Computed values

- RbCO3 (space group R-3c): HISS bulk modulus B0 15 GPa
- CuAg (space group #59): PET-OMAD-S (machine-learned potential) bulk modulus B0 132 GPa
- MnAlSn (space group I4mm): GGA-PBEsol bulk modulus B0 137 GPa
- TlAlPAs (space group Cm): GGA-PBEsol bulk modulus B0 63 GPa
- SrNi₂Sb₂ (space group #164): PET-OMat-S (machine-learned potential) bulk modulus B0 62 GPa
- YHf₂ (space group #166): GGA-PBEsol bulk modulus B0 76 GPa
- Fe₃PbSi₂ (space group #187): MACE-MPA-0 (machine-learned potential) bulk modulus B0 130 GPa
- ordered Sn₀.₂Si₀.₈C (space group #44): PET-OMat-S (machine-learned potential) bulk modulus B0 185 GPa
- Ir5Si (space group Cmmm): r²SCAN bulk modulus B0 343 GPa
- Hf₂CuAl (space group #38): PET-OMAD-S (machine-learned potential) bulk modulus B0 114 GPa
- Hg₆SSe₂Te₃ (space group #6): MACE-MPA-0 (machine-learned potential) bulk modulus B0 37 GPa
- ordered Mg₀.₅Zn₀.₅Pt₃ (space group #225): SG4 bulk modulus B0 234 GPa
- δ′-NbN (space group P63/mmc), at 2.5 GPa: GGA-PBEsol bulk modulus B0 354 GPa; vs expt.: NbN (hexagonal epsilon, P63/mmc) at ambient pressure: bulk modulus = 373 GPa (ceramic, 300 K, ultrasonic measurements)
- BaMgAu₂Sn (space group #119): SevenNet-0 (machine-learned potential) bulk modulus B0 51 GPa
- Mn₂AlSi₂ (space group #164): MACE-MPA-0 (machine-learned potential) (remark: not the ground state) bulk modulus B0 130 GPa
- Sc2Se3 (space group R-3): PET-OMAD-S (machine-learned potential) bulk modulus B0 45 GPa
- SnSi₂ (space group #12): PET-OMAD-S (machine-learned potential) bulk modulus B0 66 GPa
- Ga5As4Sb (space group Cm): MACE-MPA-0 (machine-learned potential) bulk modulus B0 57 GPa
- ordered Cs₁.₅K₀.₅AuP (space group #6): PET-OMat-S+D3(BJ) (machine-learned potential) bulk modulus B0 19 GPa
- Hf₂Nb₂CN₃ (space group #164): HSE bulk modulus B0 298 GPa
- In2Ga3N4Sb (space group R3m): PET-MAD-S 1.6 (machine-learned potential) bulk modulus B0 72 GPa
- In₂PbGeTe₂ (space group #8): r²SCAN+rVV10 bulk modulus B0 28 GPa
- ZrPtGe₂ (space group #129): MACE-MPA-0 (machine-learned potential) bulk modulus B0 137 GPa
- RhPdCuAl (space group F-43m): HSE bulk modulus B0 188 GPa
- MgRhCu₂ (space group #139): MACE-MPA-0 (machine-learned potential) (remark: doubtful: it relaxed to a cell whose proportions differ from the given one's by over 8%) bulk modulus B0 117 GPa
- YInSe₂ (space group #160): GGA-PBEsol bulk modulus B0 41 GPa
- BaGa₄Zn₃ (space group #123): PET-OMat-S (machine-learned potential) bulk modulus B0 45 GPa
- TiSnSe₄ (space group #164): rVV10 bulk modulus B0 36 GPa
- FrK₃I₄ (space group #65): GGA-PBEsol bulk modulus B0 11 GPa
- ZrRhPdAu (space group #47): SOGGA bulk modulus B0 213 GPa
- Sr₂SnBi₂ (space group #36): GGA-PBEsol bulk modulus B0 30 GPa
- IrRhHgGa (space group #216): HSE bulk modulus B0 205 GPa